Simulation summary

Crystal  Symmetry  System  Functional  Remark  Result  observed
CrB-type CuZr  -  -  revPBE  -  density of states within about 0.2 eV of the Fermi level 1.004 states/eV per atom; energy relative to the Cm structure 5.88 meV/atom  -
Ba2SnTiO6  P4/mmm  -  r2SCAN  doubtful  electron effective mass 0.73 m_e  -
Ni4In7Sb  R3m, no. 160  -1.2% biaxial strain in the (0001) plane  PBE  -  computed band gap 0.00 eV  -
Co3PtSi4  R3, no. 146  -  PBEsol  -  density of states within about 0.2 eV of the Fermi level 0.441 states/eV per atom  -
MoC  P63/mmc, no. 194  -  PBEsol  doubtful  mean Fermi velocity 3.593 10⁵ m/s  -
Y4As2S3  P-6m2, no. 187  -  MACE-MPA-0+D3(BJ) (machine-learned potential)  -  shear modulus (Hill average) 26.17 GPa; Young's modulus (Hill average) 69.85 GPa; elastic constant C11 110.6 GPa; elastic constant C12 65.48 GPa; elastic constant C13 41.86 GPa; elastic constant C33 114.9 GPa  -
GeSi2O6  C2  -  HSE06@PBE  -  computed smallest direct gap 6.668 eV  -
CdZnSe2  P-4m2  -  PET-OMAD-S+D3(BJ) (machine-learned potential)  -  formation energy -0.53 eV/atom  -
FePtPd6  Cmcm, no. 63  on the lattice of FePtNi6  PBEsol  -  magnetic moment 0.52 μB/atom  -
VReS2Te2  P-6m2, no. 187  on the lattice of MoReS2Te2  r²SCAN+rVV10  -  density of states within about 0.2 eV of the Fermi level 0.350 states/eV per atom; spin polarisation near the Fermi level -17.42 %; largest spin moment on one atom 1.034 μB  -
Bi4AsO4I  C2/m, no. 12  +2.25% uniaxial strain along [100]  PBEsol+D3(BJ)  -  volume 19.4 Å³/atom  -
PbGeSSe  Pm, no. 6  -  rev-vdW-DF2  -  electron effective mass 0.35 m_e  -
rutile TiO2  -  at 3 GPa  GW (G0W0 from PBE)  -  computed band gap 3.11 eV  TiO2 (rutile, P42/mnm) at ambient pressure: band gap 3.03 eV (bulk)
Sc2GaN3  Cm, no. 8  on the lattice of In2GaN3  PBE  -  computed band gap 2.59 eV  -
Ge2Sb2Te5  Cm, no. 8  +2.4% uniaxial strain along [010]  PBEsol  -  longest distance from Ge to its first shell of neighbours 3.228 Å; mean transverse strain -0.101 %  -
TiTaNbCo9  P4mm, no. 99  +3% biaxial strain in the (110) plane  PBEsol  -  lattice constant a 3.592 Å; lattice constant c 11.00 Å; density 9.982 g/cm³; mean distance to the nearest neighbour 2.480 Å; shortest distance from Nb to its first shell of neighbours 2.480 Å; longest distance from Nb to its first shell of neighbours 2.599 Å  -
CdNiCl4  C2/m, no. 12  -  PBE0  -  magnetic moment 0.33 μB/atom  -
ordered KAlS0.5Se1.5  P3m1, no. 156  -  PBE+D3(BJ)  -  density 3.073 g/cm³; mean distance to the nearest neighbour 2.458 Å; lattice constant a 4.002 Å; lattice constant c 15.63 Å; mean distance from the K site to its 4 nearest neighbours 3.108 Å  -
Sb4Bi3Cl3  C2/m, no. 12  -  PBEsol  -  density of states within about 0.2 eV of the Fermi level 0.353 states/eV per atom  -
Ge2SbInS5  P3m1, no. 156  -  rev-vdW-DF2  -  computed smallest direct gap 0.710 eV  -
monoclinic ZrO2  P21/c, no. 14  +1% uniaxial strain along [001]  PBEsol  doubtful  hole mass (harmonic mean over directions) 2.598 m_e  -
wurtzite BP  P63mc  -  PBE  -  bulk modulus 162 GPa  BP (zinc blende, F-43m): bulk modulus 173 GPa (elastic measurements)
B2NSb  R3m, no. 160  -  PBEsol  -  density of states within about 0.2 eV of the Fermi level 0.198 states/eV per atom; mean Fermi velocity 4.308 10⁵ m/s  -
MnAu3B2C2  P-6m2, no. 187  -  PBEsol  doubtful: it includes the strain energy of another functional's geometry  formation energy 0.96 eV/atom  -